Within r2SCAN, Hf4IrAg in P4/mmm is found to have a Hf 5d projected DOS at the Fermi level (states/eV per Hf atom) of 0.43, an Ir 5d projected DOS at the Fermi level (states/eV per Ir atom) of 0.63 and an Ag 4d projected DOS at the Fermi level (states/eV per Ag atom) of 0.050.
La2MgSnO6 in P21/c was studied in r2SCAN, where its Mg quadrupolar coupling magnitude equals 0.564 MHz, its Mg NQR frequency ν_NQR (highest line) equals 0.152 MHz, its electric field gradient (EFG) Vzz at tin nuclei equals -1.46 ×10²¹ V/m² and its asymmetry parameter η of the Sn EFG tensor equals 0.87.
Sr₄Ag₂In in R3̄m was studied in r2SCAN, where its electric field gradient (EFG) Vzz at silver nuclei equals 0.19 ×10²¹ V/m², its asymmetry parameter η of the Ag EFG tensor equals 0.00, its electric field gradient (EFG) Vzz at indium nuclei equals 3.30 ×10²¹ V/m², its asymmetry parameter η of the In EFG tensor equals 0.00, its In quadrupolar coupling magnitude equals 61.6 MHz and its In NQR frequency ν_NQR (highest line) equals 10.3 MHz.
MnAuAl2 in P4/mmm was studied in r2SCAN, where its mean atomic volume equals 14.9 Å3/atom.
Within r2SCAN, Y₂PdPt₄Si₃ in P4̄m2 is found to have a real part of the dielectric function at 633 nm of -2.8 and an imaginary part of the relative permittivity at 633 nm of 12.
Within r2SCAN+rVV10, Y₄Sb₂PS in P2/m is found to have a R(450 nm) of 34 %, a R(550 nm) of 32 %, a R(633 nm) of 33 % and a R(650 nm) of 34 %.
6H-BaFeO₃ in P6₃/mmc was studied in r2SCAN+U, where its normalized volume derivative of the magnetic moment, (V/M)(dM/dV) equals 0.26 and its B equals 133 GPa. Experiment gives BaFeO3 (Pm-3m) a bulk modulus of 120 GPa (powder X-ray diffraction in a diamond-anvil cell to 50 GPa).
Mn₂VSe₆ in C2/m was studied in r2SCAN+rVV10, where its mean Bader charge on manganese atoms equals 1.13 e, its mean Bader charge on vanadium atoms equals 1.41 e and its mean Bader charge on selenium atoms equals -0.61 e.
cobalt(III) phosphate in Pna2₁ was studied in r2SCAN+U, where its Pugh's ductility index (B/G) equals 1.11, its compressional wave velocity equals 3.41 km s⁻¹, its transverse sound velocity equals 2.18 km s⁻¹, its average acoustic velocity equals 2.40 km s⁻¹, its characteristic Debye temperature Θ equals 292 K and its theoretical minimum κL equals 0.72 W/m·K.
Within r2SCAN, Ca₉As₃N₂ in P3̄m1 is found to have a mean atomic volume of 23.2 Å3/atom.
Within r2SCAN+rVV10, RbGaSn₂F₈ in P1̄ is found to have a mh* at 6° from [101] of 0.70 m0, a mh* at 10° from [11̄1̄] of 4.5 m0 and a mh* at 5° from [110] of 7.6 m0.
Within r2SCAN, SrMgIn11 in C2/m is found to have an ε2 at 3 eV excluding the intraband (Drude) term of 6.6 and an ε2 at 5 eV excluding the intraband (Drude) term of 1.4.